Simulation summary

## LuSbO4 [P4/nbm, tetragonal]
WC results
atomic volume: 12 Å3/atom

## InGa3Se4Te4 [P1, triclinic]
PBEsol results
atomic volume: 27 Å3/atom

## Ta2CN [Cmc21, orthorhombic]
PBEsol results
atomic volume: 11 Å3/atom

## CsTiTe2 [C2/c, monoclinic]
HSE06 results
atomic volume: 43 Å3/atom

## W2Mo3S2Se8 [Cm, monoclinic]
PET-MAD-S 1.6+D3(BJ) (machine-learned potential) results
atomic volume: 20 Å3/atom

## SrCa3Ag3Pd [Pmm2]
PBEsol results
atomic volume: 24 Å3/atom

## Ga5AlP4As2 [Cm]
HSE06 results
atomic volume: 21 Å3/atom

## Rb2CuAgZn2S4 [C2/m]
optB88-vdW results
atomic volume: 24 Å3/atom

## MgHfAs2 [R3m, rhombohedral]
r2SCAN results
atomic volume: 21 Å3/atom

## InAl2P2Sb [P3m1]
SevenNet-0 (machine-learned potential) results
atomic volume: 25 Å3/atom

## SrRuGe3 [I4mm, tetragonal]
MACE-MPA-0 (machine-learned potential) results
atomic volume: 21 Å3/atom

## Nb12Ta3Mo [Amm2, orthorhombic]
SG4 results
atomic volume: 17 Å3/atom

## Pd4AuSnAs2 [Immm, orthorhombic]
PBEsol results
atomic volume: 17 Å3/atom

## SrCaAg [I4mm, tetragonal]
PET-OMat-S (machine-learned potential) results
atomic volume: 34 Å3/atom

## aluminum (Al) [Fm-3m, cubic]
LDA results
atomic volume: 16 Å3/atom
lab value: volume 16.41 Å³/atom (diffraction)

## BiAsSe3 [R3m, rhombohedral]
r2SCAN+rVV10 results
atomic volume: 26 Å3/atom